Computed values

delta3-MoN, -2% biaxial strain in the (0001) plane
functional: PET-OMat-S (machine-learned potential)
E(ε) − E(0): 12.80 meV per atom
direction-averaged in-plane stress σip (positive for tension): -10.32 GPa

intermetallic MnPd (Pm3̄m)
functional: PW91
DOS within ~0.4 eV of EF: 0.557 states/eV per atom
maximum spin magnetic moment on a single atom: 3.695 Bohr magnetons
experiment: MnPd (CuAuI type, P4/mmm): ordered moment = 4.4 μB (for Mn, 298 K, neutron diffraction)

InGaO₃ (indium gallium oxide) (R3c)
functional: PBEsol
V/N: 11.1 Å³ per atom
experiment: InGaO3 (P63/mmc): volume = 11.42 Å³/atom (diffraction)

intermetallic Hg₃Cd (P6₃/mmc)
functional: PET-OMAD-S (machine-learned potential)
V/N: 22.5 Å³ per atom

K₃GdF₆ (potassium gadolinium fluoride) (P2₁/c)
functional: PBE+U
maximum spin magnetic moment on a single atom: 6.830 Bohr magnetons

Sr₂HfZrO₆ (strontium hafnium zirconium oxide) (P4/m), on the lattice of Sr2HfTiO6
functional: B3LYP
calculated Eg^dir: 5.635 eV

Si₂GeSn (R3m), -0.5% uniaxial strain along [0001]
functional: PBE
DOS within ~0.2 eV of EF: 0.056 states/eV per atom

Cs₄ClBr₃ (Cmmm), -1.5% biaxial strain in the (001) plane
functional: PBE
E(ε) − E(0): 1.916 meV per atom
direction-averaged in-plane stress σip (positive for tension): -0.493 GPa

WTeO₆ (P2₁/c)
functional: r2SCAN
calculated band gap: 2.29 eV

HfW₂S₃Se₃, two-dimensional (2D) nanosheet, +1% biaxial strain in its plane
functional: HSE06@PBE
calculated Eg^dir: 0.949 eV

CoPS₃ (C2/m)
functional: rev-vdW-DF2
V/N: 17.3 Å³ per atom

WMoO6, sheet, -1.5% biaxial strain in its plane
functional: HSE03
remark: doubtful
electron affinity χ: 7.26 eV